r2SCAN+D3(BJ) gives 2H-WS2 in P63/mmc a volume per atom of 18.0 Å³/atom. Experimentally, WS2 (P63/mmc) has a volume of 17.68 Å³/atom (diffraction). DFT (PBEsol) predicts that NbIrB3(001) in Cmcm (7.9 Å film) has a work function Φ of 5.18 eV.